Benchmark for C10H9N3OS (P-1)

Volume. Experiment gives 10.74 Å³/atom (293 K, diffraction). Calculations give 10.09 Å³/atom with r²SCAN+rVV10.